DFT results

* monoclinic Mn3NiTe4 [P2/m], antimony incorporated on the tellurium sublattice (Sb_Te) (next to 5 Mn and 1 Ni), doped with 6.25% antimony: GGA-PBE lattice parameter along the a axis 5.721 angstrom, unit cell dimension b 4.106 angstrom, unit cell dimension c 7.253 angstrom, mean dopant–neighbour distance over the 6 closest atoms 2.760 angstrom, volume change per atom -0.655 %
* (0001)-oriented hexagonal Mo3InTe3 surface [P6_3/m], film thickness 9.2 Å: r2SCAN meta-GGA VBM depth below vacuum 4.64 eV
* Ga3SbS4 [I4/mmm]: GGA-PBEsol lattice parameter along the a axis 5.384 angstrom, unit cell dimension c 10.62 angstrom, density 4.954 g/cm3, nearest-neighbor distance averaged over all atoms 2.635 angstrom, shortest interatomic distance 2.591 angstrom
* Ca2Y2CAs2 [P-6m2]: PET-OMat-S (machine-learned potential) polycrystalline shear modulus in the Voigt-Reuss-Hill approximation 25.05 GPa, E_Hill 65.49 GPa, C11 89.12 GPa, C12 54.28 GPa, C13 26.45 GPa, C33 117.5 GPa
* (11-20)-oriented rhombohedral PbSiC2 surface [R3m], film thickness 6.8 Å: HSE06@PBE (remark: doubtful: the step to a band edge, which was taken from another method's bands, may not hold here) calculated lowest direct band-gap energy E_dir 0.445 eV
* trigonal Sn2Si3Ge3C2 [P3m1]: r2SCAN meta-GGA (remark: doubtful: it includes the strain energy of another functional's geometry) ΔE_f 0.44 eV/atom
* hexagonal SiO2 [P6_322], neutral oxygen vacancy defect (Vac_O) (site 2 of 2), 36-atom simulation cell, Si-rich chemical potentials: GGA-PBE defect formation energy 1.06 eV
* monoclinic In3Ga3Sb2As4 [Cm]: GGA-PBEsol polycrystalline shear modulus in the Voigt-Reuss-Hill approximation 28.31 GPa, E_Hill 72.46 GPa, largest normal-mode wavenumber at the simulation cell's Brillouin-zone center 235.1 cm^-1, ΔE_mix vs. R3m InGaSb2 and R3m InGaAs2 13.95 meV per atom, Poisson's ratio (Hill) 0.280, H_V (empirical estimate) 4.275 GPa
* (100)-oriented beta-CsCrCl3 surface, film thickness 12.4 Å: PBEsol+U (remark: not the ground state; doubtful: it includes the strain energy of another functional's geometry) surface energy 0.11 J/m^2
* (10-10)-oriented trigonal Co2NiSi6 surface [P-3m1], film thickness 6.5 Å: GGA-PBEsol E_vac − E_F 4.91 eV
* tetragonal LaSi2NbO8 [I-4m2]: GGA-PBEsol lattice parameter along the a axis 6.874 angstrom, unit cell dimension c 5.986 angstrom
* chalcopyrite ZnSiAs2: GGA-PBE density 4.541 g/cm3, nearest-neighbor distance averaged over all atoms 2.416 angstrom, lattice parameter along the a axis 5.673 angstrom, unit cell dimension c 11.06 angstrom, avg. distance from Si to its 4 NNs 2.396 angstrom; vs measured: density 4.7 g/cm³ (chalcopyrite), a = 5.61, c = 10.88 Å
* monoclinic MoSi5C6 [Cm], boron incorporated on the carbon sublattice (B_C) (site 6 of 6), sublattice concentration 1/18: r2SCAN meta-GGA lattice parameter along the a axis 10.46 angstrom, unit cell dimension b 3.077 angstrom, unit cell dimension c 8.973 angstrom, mean dopant–neighbour distance over the 4 closest atoms 2.057 angstrom, volume change per atom 0.726 %
* orthorhombic HfTiGe2 [Pmma], zirconium incorporated on the hafnium sublattice (Zr_Hf), doped with 12.5% zirconium: GGA-PBEsol lattice parameter along the a axis 7.559 angstrom, unit cell dimension b 3.797 angstrom, unit cell dimension c 4.718 angstrom, mean dopant–neighbour distance over the 12 closest atoms 2.917 angstrom, volume change per atom 0.114 %
* (110)-oriented rock-salt CsF surface, film thickness 6.3 Å: DFT-LDA (remark: doubtful: it includes the strain energy of another functional's geometry) surface energy 0.38 J/m^2
* trigonal ScCu2InO4 [P-3m1], nitrogen incorporated on the oxygen sublattice (N_O) (site 2 of 2), doped with 25% nitrogen: DFT-LDA lattice parameter along the a axis 3.219 angstrom, unit cell dimension c 11.41 angstrom, mean dopant–nearest-neighbour distance 1.747 angstrom, volume change per atom 0.445 %
* (100)-oriented tetragonal ZrCuSiAs surface [P4/nmm], film thickness 7.3 Å: r2SCAN meta-GGA nearest-neighbor distance averaged over all atoms 2.486 angstrom, film thickness measured between the outermost atomic centers 6.002 angstrom, shortest interatomic distance 2.368 angstrom
* rhombohedral Zr2GeSi3N8 [R-3m]: PET-OMat-S (machine-learned potential) ΔE_f -0.79 eV/atom
* InS [Pnnm], As substituting for S, 12.5% As: GGA-PBE lattice parameter along the a axis 4.809 angstrom, unit cell dimension b 10.67 angstrom, unit cell dimension c 4.041 angstrom, mean dopant–neighbour distance over the 3 closest atoms 2.673 angstrom, volume change per atom 0.749 %
* ZrTiSi4 [Amm2], (010) surface, 7.2 Å film: GGA-PBE E_vac − E_F 4.51 eV
* (010)-oriented monoclinic RbBSe3 surface [P2_1/c], film thickness 6.1 Å: HSE06@PBE VBM depth below vacuum 4.39 eV
* rhombohedral GaAlN2 [R-3m], neutral aluminum vacancy defect (Vac_Al), periodic cell with 32 atoms: GGA-PBEsol avg. 1NN radial relaxation around the defect (+ outward, − inward) 0.103 angstrom, largest displacement magnitude among host-lattice atoms 0.115 angstrom
* (11-20)-oriented rhombohedral AuAgI2 surface [R3m], film thickness 9.1 Å: PBE0@PBE (remark: doubtful: the cells may differ in a second way, such as a distortion that only some of them made, so their differences needn't come from the stated change) VBM depth below vacuum 6.69 eV
* rhombohedral Hf2CN [R-3m], phosphorus incorporated on the carbon sublattice (P_C), doped with 12.5% phosphorus: r2SCAN meta-GGA density of electronic states g(E) within roughly 0.4 eV on either side of the Fermi level 0.224 states/eV per atom